Simulation summary

At the GGA-PBE level, MnAl6 in Cmcm, orthorhombic (+0.75% biaxial strain parallel to (001)) shows a longest distance from Al to its first shell of neighbours of 3.002 Å and a strain normal to the (001) plane of -0.525 %.
At the GGA-PBEsol level, Ti2CGe MAX phase in P63/mmc shows a density of states within about 0.2 eV of the Fermi level of 0.408 states/eV per atom.
According to GGA-PBEsol, a 2D sheet of GeS (remark: doubtful: it relaxed to a cell whose proportions differ from the given one's by over 8%) has an ionization energy of 4.6 eV.
At the GGA-PBEsol level, MgZnIn4O8 in F-43m, cubic (remark: doubtful) shows a hole mass (harmonic mean over directions) of 1.625 m_e.
At the CHGNet 0.3.0 (machine-learned potential) level, KLaCrO3 in C2, monoclinic (+2.4% biaxial strain parallel to (001)) shows a volume of 16 Å³/atom.
At the LDA level, Tl3PBr6 in Fm-3m (at 1.5 GPa) shows a volume of 30 Å³/atom.
According to GGA-PBEsol, CaCo2O4 in Cmcm, orthorhombic has a formation energy of -1.6 eV/atom.
At the GGA-PBEsol level, Ba2SrTi3O9 in P4mm (+2.4% biaxial strain in the (001) plane, other dimensions held) shows a hole mass (harmonic mean over directions) of 1.176 m_e and a mean in-plane stress, positive in tension of 8.796 GPa.
According to GGA-PBEsol, PtNi3Ge2Si2 in Pm has a formation energy of -0.5 eV/atom.
According to MACE-MPA-0+D3(BJ) (machine-learned potential), InAlO3 in R3c has a volume of 10 Å³/atom.
According to PBE+D3(BJ), SbVSe4 in P-6m2, hexagonal (with the lattice vectors of SbVS4) has a mean distance to the nearest neighbour of 2.600 Å and a mean distance from the Se site to its 3 nearest neighbours of 2.600 Å.
According to GGA-PBEsol, half-Heusler LiZnP (+1% uniaxial strain parallel to [001]) has a volume of 15 Å³/atom. In experiments on unstrained LiZnP (F-43m), the volume is 16.08 Å³/atom (diffraction).